Mo1 Se8 Ta1 W2 (P3m1), (0001) in-plane biaxial strain of -3.6% by GFN1-xTB (tight binding) → theoretical band gap 0.00 eV
cubic AlF<sub>3</sub>, R32 starting configuration by DFT-LDA → theoretical band gap 7.13 eV; vs observed: AlF3 (R-3c): band gap = 11.0 eV (approximate value)
ScGaN2 (P3m1) by GGA-PBEsol → theoretical band gap 2.15 eV
Mg1 N8 Si2 Sn2 Zn3 (C2) by HSE06@PBE → theoretical band gap 2.67 eV
α-CsPbI<sub>3</sub> (Pm-3m) by GGA-PBEsol → theoretical band gap 1.20 eV
HfZr2TiO8 (Pm) by HSE03 → theoretical band gap 4.66 eV
Al1 In1 O3 (R32), (0001) in-plane biaxial strain of +1% by GW (G₀W₀@PBE) → theoretical band gap 4.08 eV
C2 Nb1 (P6/mmm), lattice fixed to that of NbB<sub>2</sub> by r²SCAN → theoretical band gap 0.00 eV
Al1 Ga2 N6 Sc3 (P3m1), (0001) in-plane biaxial strain of -1.5% by WC → theoretical band gap 2.63 eV
Fe1 Ru2 Sn1 (Fm-3m) by r²SCAN → theoretical band gap 0.00 eV
Fe1 Nb1 O6 Pb2 (Pmm2) by r²SCAN → theoretical band gap 1.41 eV; vs observed: PbFe0.5Nb0.5O3 (perovskite, Cm): band gap = 2.55 eV (powder, UV-Vis spectroscopy)
BaSrO2 (R-3m), -3% biaxial strain in the (0001) plane by HSEsol → theoretical band gap 3.84 eV
Y2PICl2 (Pmmm) by GGA-PBEsol → theoretical band gap 0.00 eV
vacancy-ordered double perovskite Cs2PtCl6 (Fm-3m) by GGA-PBE → theoretical band gap 1.97 eV; vs observed: optical gap = 2.16 eV (powder)
TlI-type TlCl (Cmcm) by GGA-PBE → theoretical band gap 2.60 eV; vs observed: TlCl (Pm-3m): band gap = 3.2 eV (single crystal, luminescence excitation spectra)
B1 ScAs, (001) in-plane biaxial strain of -2% by DFT-LDA → theoretical band gap 0.00 eV; vs observed: unstrained ScAs (Fm-3m): band gap = 0 eV (metallic, no gap)
S2 Se2 Sn1 Zr1, sheet, +2% uniaxial strain along the shortest lattice vector, other dimensions fixed by HSE03 → theoretical band gap 0.34 eV
Al1 As5 In5 P1 (Pm) by GGA-PBEsol → theoretical band gap 0.00 eV
α-NaS, (0001) in-plane biaxial strain of +1.6% by PBE+D3(BJ) → theoretical band gap 0.89 eV
α-V<sub>2</sub>O<sub>5</sub> by r²SCAN → theoretical band gap 2.20 eV; vs observed: band gap = 2.17 eV
LiAgF4 (P21/c), +4.5% uniaxial strain along [100], other dimensions held by r²SCAN → theoretical band gap 2.03 eV
Ta3VS10 (Pmm2) by r²SCAN → theoretical band gap 0.00 eV
Co6 Ge6 Ti1 (P6/mmm), (11-20) in-plane biaxial strain of +2% by GGA-PBE → theoretical band gap 0.00 eV
Pb1 Se1 (Cmcm) by HSE06@PBE (remark: doubtful: the k-points may have missed a band edge, or a crossing of bands) → theoretical band gap 1.16 eV; vs observed: Pb1 Se1 (Fm-3m): band gap = 0.28 eV (300 K)